LDA gives CaRu2Ge2 (space group I4/mmm) a volume per atom of 17.3 A^3/atom. PET-OMat-S (machine-learned potential) gives NbVC (space group P3m1) an isotropic shear modulus μ (Hill approximation) of 75.40 GPa, a Hill-averaged Young's modulus of 201.7 GPa, an elastic stiffness c11 of 375.8 GPa, an elastic stiffness c12 of 122.6 GPa, an elastic stiffness c13 of 127.2 GPa and an elastic stiffness c33 of 358.8 GPa. GGA-PBEsol gives Li2CN2 (space group I4/mmm) (+1% uniaxial strain along [001]) a ⟨ε_⊥⟩ of -0.454 %. GW (G0W0@PBE) predicts that vacancy-ordered double perovskite Cs2SnCl6 (+1% biaxial strain in the (001) plane) has a calculated electronic band gap of 5.25 eV. Experimentally, unstrained Cs2SnCl6 (vacancy-ordered double perovskite, Fm-3m) has a band gap of 3.9 eV. PET-OMAD-S (machine-learned potential) gives TaNbP2 (space group Pc) an isotropic shear modulus μ (Hill approximation) of 101.2 GPa, a Hill-averaged Young's modulus of 257.6 GPa, a Γ-point frequency of the computational cell's topmost phonon branch of 396.8 cm-1, a mixing energy relative to NbP and TaP in the I41md structure of -2.270 meV atom⁻¹, a polycrystalline Poisson's ratio ν (Hill average) of 0.273 and a longitudinal sound velocity v_l (polycrystalline) of 6.005 km/s. r2SCAN+D3(BJ) predicts that GaB3P4 (space group P-43m) has a volume per atom of 13.6 A^3/atom. GGA-PBEsol gives zinc-blende GaSb (space group F-43m) (at 2 GPa) (remark: doubtful: the gap is so narrow that the bands may be inverted) a hole conductivity effective mass (directional harmonic mean) of 0.042 m₀. As measured, GaSb (F-43m) at ambient pressure has a hole mass of 0.06 m_e (smallest effective mass). GGA-PBEsol predicts that HfMoSi4 (space group P4/mmm) has a ΔE_f of -0.52 eV per atom. LDA predicts that K4ZnAs2 (space group R-3m) has a volume per atom of 33.6 A^3/atom. In experiments on it, the volume is 36.67 Å³/atom (293 K, diffraction). GGA-PBEsol gives GaAlN2 (space group R3m) (+0.5% uniaxial strain along [1-100]) an a of 3.151 Å, a length of lattice vector c of 15.37 Å, a theoretical density of 4.718 g/cc, a mean nearest-neighbour distance of 1.907 Å, a minimum distance from N to its nearest neighbors of 1.889 Å and a longest N bond length in the first coordination shell of 1.959 Å. r²SCAN gives face-centered cubic Ti (+1.6% biaxial strain in the (111) plane) a ρ_ab (phonon-limited, 300 K) of 43.62 μΩ·cm, a c-axis electron-phonon resistivity at 300 K of 44.29 μΩ·cm, a λ of 1.179 and a 300 K electron mean free path of 1.609 nm. Experimentally, unstrained Ti (P63/mmc) has a resistivity of 48 μΩ cm (single crystal, along c, 273 K) and an electron–phonon coupling constant of 0.38 (by McMillan's formula, from Tc and Debye temperature, mu* = 0.13). Experimentally, unstrained Ti (α, hexagonal close-packed, P63/mmc) has a resistivity of 45.35 μΩ cm (single crystal, in the basal plane, 298 K). r2SCAN+D3(BJ) gives CaC2-I (at 20 GPa) a volume per atom of 12.7 A^3/atom. Experiment gives CaC2 (P-1) at ambient pressure a volume of 16.32 Å³/atom (diffraction).